Calculated properties

TASK predicts that the (010) facet of Al₃PtTaTi [Amm2] (11.6 Å thick) has a calculated bandgap energy of 0.0 eV. HSE06 gives the (11-20) surface of CaZn [R-3m] (10.9 Å film) a calculated bandgap energy of 0.0 eV. r2SCAN gives YPt2Al [P63/mmc] a calculated bandgap energy of 0.0 eV. HSE06 predicts that the (100) facet of ZnNaCsS₂ [C2/c] (10.0 Å thick) has a calculated bandgap energy of 2.5 eV. r2SCAN gives the (110) facet of Pt₅Ru₃ [P4/mmm] (3.8 Å thick) a calculated bandgap energy of 0.0 eV. PBEsol predicts that Hg₇ZnSe₂Te₄S₂ [P1] has a calculated bandgap energy of 0.0 eV. r2SCAN gives Zn₂CdMgTe₄ [Cm] a calculated bandgap energy of 1.4 eV. r²SCAN+SOC predicts that the (110) facet of CuY₂Te [Cmcm] (7.9 Å thick) has a calculated bandgap energy of 0.0 eV. vdW-DF-cx gives Au₂NiMg₄ [R3̄m] a calculated bandgap energy of 0.0 eV. PBEsol gives the (100) facet of AuYO [P4/nmm] (5.7 Å thick) a calculated bandgap energy of 0.5 eV. HSE06 predicts that perovskite RhSmO₃ has a calculated bandgap energy of 2.4 eV. optB88-vdW gives the (112̄0) facet of ZrNaS₂ [R3̄m] (5.4 Å thick) a calculated bandgap energy of 0.0 eV. HSE06 predicts that Ag₂RbCsBr₆ [I4̄m2] has a calculated bandgap energy of 0.0 eV. HSE06 gives the (100) surface of Hf2Nb3TiC6 [C2/m] (4.8 Å film) a calculated bandgap energy of 0.0 eV. HSE06 gives Ca₂OS [Pmmn] a calculated bandgap energy of 3.6 eV. HSE06 gives the (100) facet of Zn₂Hg₂CdTe₅ [C2] (20.0 Å thick) a calculated bandgap energy of 1.5 eV. HSE06 gives Mo₂Ta₅ [R3̄m] a calculated bandgap energy of 0.0 eV. Measurements on Zr2N2S (P63/mmc) find an optical gap of 2.9 eV (film, nanostructure, 99 nm, ellipsometry). HSE06 gives the (11-20) surface of Zr2N2S [P-3m1] (3.6 Å film) a calculated bandgap energy of 1.7 eV. HSE06 predicts that the (100) surface of MgAg2GeTe4 [I-42m] (15.8 Å film) has a calculated bandgap energy of 0.8 eV. When bulk GaAs0.4P0.6 (alloy, F-43m) is measured, the band gap is 2.1 eV (300 K). HSE06 gives the (010) facet of Ga₅P₃As₂ [Imm2] (9.8 Å thick) a calculated bandgap energy of 1.6 eV. HSE06 gives the (11-20) surface of SrPdF6 [R-3m] (14.5 Å film) a calculated bandgap energy of 4.1 eV. HSE06 gives the (112̄0) facet of Ga₂CuPt₄La [R3̄m] (6.4 Å thick) a calculated bandgap energy of 0.0 eV. When Sn3N4 (γ, spinel, Fd-3m) is measured, the band gap is 1.6 eV (direct, approximate). TASK gives beta-tin(IV) nitride a calculated bandgap energy of 1.3 eV. LDA predicts that the (100) facet of ZnLiRbO₂ [I4̄m2] (7.0 Å thick) has a calculated bandgap energy of 2.2 eV.